{"compound": "(001)-oriented cubic ReSeTe surface", "space_group": "F-43m, #216", "system": "10.2 Å film", "method": "HSE03+SOC", "computed band gap [eV]": 0.00}
{"compound": "monoclinic OsRh4", "space_group": "C2/m, #12", "method": "DFT (PBEsol)", "Debye temperature from elastic constants [K]": 497.8}
{"compound": "monoclinic Zr6N5", "space_group": "C2/m, #12", "method": "DFT (PBEsol)", "remark": "without LO-TO splitting", "highest Γ-point phonon frequency [cm-1]": 556}
{"compound": "PbCd3Se2Te2", "space_group": "Amm2", "system": "(010) surface, 15.1 Å film", "method": "HSE06 hybrid DFT", "mean nearest-neighbour distance [angstrom]": 2.728, "extent of the slab's atomic coordinates along the surface normal [angstrom]": 14.55, "minimum interatomic distance [angstrom]": 2.607}
{"compound": "monoclinic BiTe2", "space_group": "C2/m, #12", "system": "two-dimensional (2D) nanosheet, 3 layers", "method": "PBEsol+D3(BJ)", "remark": "doubtful", "m_e* [m_e]": 0.17}
{"compound": "AsP", "space_group": "R-3m", "system": "S substituting for P, 1 in 26", "method": "DFT-LDA", "DOS near E_F (about ±0.4 eV) [states/eV per atom]": 0.205}
{"compound": "orthorhombic Sr4RuGaO8", "space_group": "Cmmm, #65", "system": "neutral Sr vacancy (site 2 of 2), 28-atom cell", "method": "PBEsol+DMFT", "remark": "not the ground state", "max. long-lived d moment (PM state) [Bohr magnetons]": 1.969, "largest instantaneous d-shell magnetic moment [Bohr magnetons]": 2.397}
{"compound": "Mn2Cl2BrI", "space_group": "Cm", "method": "rVV10", "maximum spin magnetic moment on a single atom [Bohr magnetons]": 4.472}
{"compound": "cubic RhSbS", "space_group": "P213, #198", "method": "HSE06 hybrid DFT", "E_form [eV atom⁻¹]": -0.80}
{"compound": "(110)-oriented tetragonal Ni2AgSi surface", "space_group": "P4/mmm, #123", "system": "7.7 Å film", "method": "r2SCAN meta-GGA", "DOS near E_F (about ±0.2 eV) [states/eV per atom]": 0.431}
{"compound": "(100)-oriented orthorhombic BaCaCdPAs surface", "space_group": "Cmc21, #36", "system": "8.7 Å film", "method": "r2SCAN meta-GGA", "valence band maximum below the vacuum level [eV]": 3.78}
{"compound": "orthorhombic Pt2CuAl", "space_group": "Pmmm, #47", "system": "substitutional Zn on the Cu site, 1 in 8", "method": "r2SCAN meta-GGA", "DOS near E_F (about ±0.4 eV) [states/eV per atom]": 0.222}
{"compound": "Sc5AgS8", "space_group": "I-4m2", "method": "r2SCAN meta-GGA", "a-axis lattice constant [angstrom]": 7.589, "c-axis lattice parameter [angstrom]": 10.73}
{"compound": "TeO3", "space_group": "C2/m", "system": "sheet, 2 layers", "method": "N12-SX", "computed band gap [eV]": 4.47, "experimental value": "bulk TeO3 (R-3c): optical gap = 3.1 eV (at an unstated temperature, by diffuse reflectance)"}
{"compound": "rhombohedral Mg2Y3CrS8", "space_group": "R-3m, #166", "method": "r2SCAN meta-GGA", "a-axis lattice constant [angstrom]": 7.757, "c-axis lattice parameter [angstrom]": 18.71}
{"compound": "rhombohedral KInCl3", "space_group": "R-3, #148", "method": "HSE06 hybrid DFT", "computed largest energy gap near the Fermi level [eV]": 3.315, "computed energy of the lowest unoccupied state relative to the highest occupied state [eV]": 3.315}
{"compound": "La3Te2S", "space_group": "P-3m1", "method": "DFT-LDA", "DOS near E_F (about ±0.4 eV) [states/eV per atom]": 0.699}
{"compound": "BaScAu", "space_group": "P4/nmm", "system": "(100) surface, 9.6 Å film", "method": "DFT (PBEsol)", "computed band gap [eV]": 0.00}
{"compound": "(001)-oriented monoclinic AuSn2 surface", "space_group": "C2/c, #15", "system": "8.6 Å film", "method": "r2SCAN+SOC", "remark": "doubtful: it includes the strain energy of another functional's geometry", "γ_surf [J m-2]": 0.57}
{"compound": "(010)-oriented orthorhombic ordered In0.8Ga0.2Te surface", "space_group": "Immm, #71", "system": "12.3 Å film", "method": "HSE06 hybrid DFT", "computed band gap [eV]": 0.00}
{"compound": "(110)-oriented cubic MgLaZnIn surface", "space_group": "F-43m, #216", "system": "12.8 Å film", "method": "DFT (PBEsol)", "γ_surf [J m-2]": 0.87}
{"compound": "monoclinic ordered Cd0.2Hg0.8Se0.6Te0.4", "space_group": "C2, #5", "system": "substitutional Bi on the Se site (site 1 of 3), 1 in 9", "method": "HSE06 hybrid DFT", "remark": "doubtful: it includes the strain energy of another functional's geometry", "substitution energy E_sub [eV]": 1.79}
{"compound": "La6Co2Pd", "space_group": "P-31m", "method": "r2SCAN+rVV10", "E_form [eV atom⁻¹]": -0.10}
{"compound": "WC-type TaN", "system": "substitutional As on the N site, 1 in 18", "method": "MACE-MPA-0 (machine-learned potential)", "substitution energy E_sub [eV]": 4.84}